First-principles data

Within mBEEF, Ti3MoIr2 [Cmmm] is found to have a volume of 14.7 Å³/atom.

tetragonal Co2CaSiSb [I4mm, No. 107] (+2.4% biaxial strain in the (001) plane, other dimensions held) was studied in HSE (remark: without LO-TO splitting), where its maximum zone-center phonon frequency (no LO-TO splitting) equals 356 1/cm.

Within HSE, In3GaP3Sb [R3m] (-1.5% uniaxial strain along [1-100]) is found to have a computed smallest direct gap of 0.676 eV, an E_strain of 1.793 meV atom⁻¹ and a longitudinal stress in uniaxial tension (+) or compression (−) of -1.438 GPa.

Within MACE-MPA-0 (machine-learned potential), SrAl2B2O7 [R32] is found to have a volume of 14.3 Å³/atom. When it is measured, the volume is 13.84 Å³/atom (diffraction).

tetragonal MnTiSb [P4/nmm, No. 129] was studied in r²SCAN, where its formation energy equals -0.24 eV/atom.

Within r²SCAN, cubic Be4SO3 [P-43m, No. 215] is found to have an ω_max(Γ) of the simulation cell of 967.3 1/cm and an enthalpy of mixing ΔH_mix from the F-43m end members BeS and BeO of 298.5 meV atom⁻¹.

Within HISS, orthorhombic ordered W0.5Mo0.5Ru [Pmmm, No. 47] is found to have a computed bandgap of 0.00 eV.

Within PET-OMat-S (machine-learned potential), tetragonal RuSrBa2O6 [I4/m, No. 87] (-1% biaxial strain in the (001) plane) (remark: not the ground state) is found to have a lowest zone-centre optic mode frequency (negative when imaginary) of 52.59 1/cm.

Within HSE12, rhombohedral magnesium carbodiimide [R-3m, No. 166] is found to have a computed bandgap of 5.40 eV.

rhombohedral ordered CdSe0.6Te0.4 [R3m, No. 160] (+1.5% uniaxial strain along [0001], other dimensions held) was studied in N12, where its E_strain equals 1.153 meV atom⁻¹ and its longitudinal stress in uniaxial tension (+) or compression (−) equals 1.083 GPa.

Within PET-OMAD-S (machine-learned potential), orthorhombic AlB4P4Sb [Imm2, No. 44] is found to have a volume of 14.3 Å³/atom.

Cu3Au-type InPt3 (+1.6% biaxial strain in the (111) plane, other dimensions held) was studied in PET-OMAD-S (machine-learned potential), where its E_strain equals 11.17 meV atom⁻¹ and its average in-plane normal stress (+ tensile, − compressive) equals 6.713 GPa.

Within HSE, monoclinic PbN3Cl [P21/m, No. 11] (+2.4% uniaxial strain along [001], other dimensions held) is found to have a computed smallest direct gap of 3.861 eV.

Within HSE, orthorhombic GaAuNi2 [Cmmm, No. 65] is found to have a bulk modulus B0 of 173 GPa.

orthorhombic ordered Mg0.75Cd0.25O [Imm2, No. 44] was studied in optPBE-vdW, where its orientationally averaged effective hole mass (harmonic average) equals 2.012 m0.

monoclinic PbSnSi4C2Ge4 [Cm, No. 8] was studied in SevenNet-0 (machine-learned potential), where its bulk modulus B0 equals 67 GPa.